Mn2Fe5CoB4 (#6) by LDA → volume per atom 8.2 A^3/atom
ZrCuPb (#194), ε_biax = -1.2% in the (0001) plane by PW91 → volume per atom 19.8 A^3/atom
HfS2, sheet, +0.75% biaxial strain in its plane by PBEsol → wavenumber of the lowest-lying optical phonon at the Brillouin zone centre (negative if imaginary) 154.5 cm⁻¹
ordered W0.25Mo0.75S1.5Se0.5 (#6), uniaxial [010] strain of -0.5% by r²SCAN+D3(BJ) → hole effective mass (harmonic mean over directions) 0.766 m_e, E_strain 0.348 meV per atom, uniaxial normal stress (compression negative) -1.081 GPa
BiSbSe3 (#160), R3m-type order, 50% pairs of dissimilar atoms by PBE+D3(BJ) → theoretical energy gap 0.00 eV
CaMgOS (R3m), at 5 GPa by PBE → volume per atom 15.3 A^3/atom
FeSi (Fm-3m) by PBEsol (remark: not the ground state) → N(E) within ~0.2 eV of EF 1.394 states/eV per atom, avg. Fermi velocity vF 2.547 10⁵ m/s, spin polarisation of the electronic states near the Fermi level -60.69 %, largest atomic spin magnetic moment 1.201 Bohr magnetons, energy difference ΔE with respect to the P213 phase 839.2 meV per atom
BaCdN2C2S2Cl2 (#6) by PBEsol → volume per atom 22.2 A^3/atom
AgLiCaS2 (#119) by PET-OMat-S (machine-learned potential) → ΔHf -0.74 eV atom⁻¹
MgAg2 (#71), uniaxial [001] strain of -0.75% by PET-MAD-S 1.6 (machine-learned potential) → E_strain 0.130 meV per atom, uniaxial normal stress (compression negative) -0.341 GPa
Zr2N2S (#164) by PBE → me* 0.43 m_e
CdHg2Te3 (#8) by PBEsol → volume per atom 34.3 A^3/atom
Heusler TiCo2Sn (Fm-3m) by PBE → avg. Fermi velocity vF 3.305 10⁵ m/s, largest atomic spin magnetic moment 1.053 Bohr magnetons; vs expt.: ordered moment = 1.03 μB (for Co, Moment per Co)
zinc blende InP, sheared by +1.2% between the [110] and [001] axes by GFN1-xTB (tight binding) → wavenumber of the lowest-lying optical phonon at the Brillouin zone centre (negative if imaginary) 331.8 cm⁻¹
YScSi2O7 (#5), ε_biax = -0.8% in the (100) plane by GW (G0W0 from PBE) → theoretical minimum vertical band gap 7.492 eV
BaSrZrTiO6 (Pmmm) by WC → ΔHf -3.44 eV atom⁻¹
GaAl2N2As (#44) by PBE → wavenumber of the lowest-lying optical phonon at the Brillouin zone centre (negative if imaginary) 116.8 cm⁻¹
alpha-NiS (P63/mmc), +2% uniaxial strain along [1-100], other dimensions held by PBEsol → N(E) within ~0.2 eV of EF 0.637 states/eV per atom, avg. Fermi velocity vF 3.468 10⁵ m/s, E_strain 2.880 meV per atom, uniaxial normal stress (compression negative) 3.829 GPa
In3PSb2 (#44), uniaxial [100] strain of +1.5% by MACE-MPA-0 (machine-learned potential) → volume per atom 32.7 A^3/atom
cubic BiAlO3, under 4 GPa pressure by HSE06@PBE → theoretical energy gap 3.05 eV
ErReAg4 (#216) by PBEsol → ΔHf 0.43 eV atom⁻¹
ScNbMo2Fe2 (#44), uniaxial [010] strain of +1% by SevenNet-l3i5 (machine-learned potential) → volume per atom 15.6 A^3/atom
NbOsO4 (#65), uniaxial [100] strain of +2% by r2SCAN → volume per atom 11.3 A^3/atom
ordered Hf0.5Ti0.5Ge0.5Si1.5 (#5), uniaxial [100] strain of -0.5% by PET-OMAD-S (machine-learned potential) → E_strain 0.305 meV per atom, uniaxial normal stress (compression negative) -1.282 GPa
rock salt GaN by LDA (remark: without LO-TO splitting) → highest optical phonon frequency at Γ 260 cm⁻¹; vs expt.: GaN (F-43m): highest zone-centre phonon = 552 cm⁻¹
NaLaZr2O6 (#25), under 6 GPa pressure by r2SCAN → theoretical energy gap 3.98 eV
Ag3Ni3Sn2 (#160) by PW91 → ΔHf 0.20 eV atom⁻¹
TiCrAlC (#164), (0001) in-plane biaxial strain of +2%, no out-of-plane cell relaxation by PBE → N(E) within ~0.2 eV of EF 0.484 states/eV per atom, E_strain 11.55 meV per atom, direction-averaged in-plane stress σip (positive for tension) 7.123 GPa
3R-GaSe by r²SCAN+D3(BJ) → c33 31.64 GPa, c44 9.04 GPa
InSbSTe2 (#6) by MACE-MPA-0 (machine-learned potential) (remark: without LO-TO splitting) → highest optical phonon frequency at Γ 218 cm⁻¹
GeSb2Se4, sheet by r2SCAN → theoretical energy gap 0.29 eV
cubic perovskite NaTaO3, ε_biax = +3% in the (001) plane by GW (G0W0 from PBE) → theoretical energy gap 3.32 eV; vs expt.: unstrained NaTaO3 (phase not stated): band gap = 4.0 eV (powder, NiO-loaded photocatalyst)